C8H6CdCl2N4 (Cmcm): theory against experiment

### Volume
| source | value | notes |
|---|---|---|
| experiment | 12.29 Å³/atom | 223 K, diffraction |
| r2SCAN+rVV10 | 11.93 Å³/atom | calculated |